First-principles data

Rb4KH5 in R-3m (-2% biaxial strain in the (0001) plane) was studied in PET-OMat-S (machine-learned potential), where its atomic volume equals 25.9 Å^3/atom. In the lab, Ca2SiO4 (Pnma) shows a volume of 14.02 Å³/atom (diffraction). Within rigid-ion Morse (force field), gamma-Ca2SiO4 is found to have an atomic volume of 13.9 Å^3/atom. Within HSE06, CdHgSe2 in P4/mmm is found to have an atomic volume of 23.3 Å^3/atom. Within HSE06, CuPdSr2 in R3m is found to have an atomic volume of 32.9 Å^3/atom. InB4NAs4 in R3m was studied in GFN1-xTB (tight binding), where its atomic volume equals 13.4 Å^3/atom. Within r²SCAN, Ga5RuSc in P4/mmm is found to have an atomic volume of 16.9 Å^3/atom. Sc2TiAlN in P4/mmm was studied in LDA, where its atomic volume equals 15.2 Å^3/atom. Within HSE06, ZnY2Si in Amm2 is found to have an atomic volume of 23.1 Å^3/atom. Within r²SCAN, Zn4CdO5 in R3m is found to have an atomic volume of 12.6 Å^3/atom. GaAlZnSe3Te in P1 was studied in SCAN+rVV10 (remark: doubtful: the cell isn't fully relaxed), where its atomic volume equals 25.4 Å^3/atom. Within HSE06, In2MgSr3 in P4/mmm is found to have an atomic volume of 34.9 Å^3/atom. MoWSi2C4 in P3m1 (+1% uniaxial strain parallel to [0001]) was studied in PET-OMat-S (machine-learned potential), where its atomic volume equals 11.6 Å^3/atom. Within MACE-MPA-0 (machine-learned potential), GaTi4O2S in P-6m2 (remark: doubtful: it relaxed to a cell whose proportions differ from the given one's by over 8%) is found to have an atomic volume of 12.7 Å^3/atom. Within r2SCAN+D3(BJ)+SOC, BaCaCu2Ga2 in P-3m1 is found to have an atomic volume of 22.5 Å^3/atom. Within PET-MAD-S 1.6 (machine-learned potential), AlBN2 in P3m1 (-1% biaxial strain in the (0001) plane) is found to have an atomic volume of 8.1 Å^3/atom. In experiments on unstrained HgCu2GeS4 (I-42m), the volume is 19.84 Å³/atom (diffraction). Within LDA, stannite HgCu2GeS4 in I-42m (-2.25% uniaxial strain parallel to [110]) is found to have an atomic volume of 18.8 Å^3/atom. Within GFN1-xTB (tight binding), In5As4Sb in I-4m2 is found to have an atomic volume of 29.4 Å^3/atom. WTa in Cmme was studied in AM05, where its atomic volume equals 16.5 Å^3/atom. Measurements on Pd3V (I4/mmm) find a volume of 14.34 Å³/atom (diffraction). Pd3V in Pm-3m was studied in r2SCAN+rVV10, where its atomic volume equals 14.4 Å^3/atom. Within PET-OMat-S (machine-learned potential), GaInLi2Se4 in I-4 is found to have an atomic volume of 25.5 Å^3/atom. Within SevenNet-l3i5 (machine-learned potential), HfZnN2 in R-3m is found to have an atomic volume of 11.3 Å^3/atom. MgC2 in P42/mnm (-0.8% biaxial strain in the (110) plane) was studied in PBEsol, where its atomic volume equals 12.4 Å^3/atom. ZnCd3S3Te in P3m1 was studied in HISS, where its atomic volume equals 25.8 Å^3/atom. RuMn in R-3m was studied in HSE06 (remark: not the ground state; doubtful), where its atomic volume equals 12.0 Å^3/atom. Experimentally, Au5Rb (P6/mmm) has a volume of 21.29 Å³/atom (diffraction). Au5Rb in P6/mmm was studied in PET-MAD-S 1.6 (machine-learned potential), where its atomic volume equals 22.3 Å^3/atom. When CaTe (Fm-3m) is measured, the volume is 31.93 Å³/atom (diffraction). CaTe in P6_3/mmc was studied in HISS, where its atomic volume equals 32.9 Å^3/atom. Within CHGNet 0.3.0 (machine-learned potential), Si3C in Imm2 is found to have an atomic volume of 14.7 Å^3/atom. Within MACE-MPA-0 (machine-learned potential), MgPb4Se2Te3 in R3m is found to have an atomic volume of 31.4 Å^3/atom. ZnCdMgTe3 in R3m was studied in r2SCAN+rVV10, where its atomic volume equals 32.0 Å^3/atom. Within PBEsol, Pd2InAl in P63/mmc is found to have an atomic volume of 16.6 Å^3/atom. AlZnY2 in Fm-3m was studied in OFR2, where its atomic volume equals 22.5 Å^3/atom. Within r²SCAN, InCoMn2 in F-43m ((111) biaxial strain, ε = -0.5%) (remark: not the ground state) is found to have an atomic volume of 14.6 Å^3/atom.